{"formula": "Cs5(N3)Cl4", "sg": "No. 123", "case": "window: 60 400", "xc": "r2SCAN+rVV10", "strongest Raman line between 60 and 400 cm⁻¹ [cm⁻¹]": 96, "scattering efficiency of the strongest Raman line between 60 and 400 cm⁻¹ [10⁻⁹ per cm and steradian]": 310.2, "scattering efficiency of all the Raman lines between 60 and 400 cm⁻¹, longitudinal ones aside [10⁻⁹ per cm and steradian]": 316.6, "share of the strongest Raman line between 60 and 400 cm⁻¹ in the spectrum's area [%]": 94, "highest vibration at Γ, without the longitudinal shift [cm⁻¹]": 2169}
{"formula": "RbN3", "sg": "P4/mmm", "case": "window: 60 400", "expt.": "RbN3 (I4/mcm): highest zone-centre phonon = 2008 cm⁻¹ (infrared)", "xc": "r2SCAN+rVV10", "strongest Raman line between 60 and 400 cm⁻¹ [cm⁻¹]": 99, "scattering efficiency of the strongest Raman line between 60 and 400 cm⁻¹ [10⁻⁹ per cm and steradian]": 1524.1, "scattering efficiency of all the Raman lines between 60 and 400 cm⁻¹, longitudinal ones aside [10⁻⁹ per cm and steradian]": 1524.1, "share of the strongest Raman line between 60 and 400 cm⁻¹ in the spectrum's area [%]": 94, "highest vibration at Γ, without the longitudinal shift [cm⁻¹]": 2139}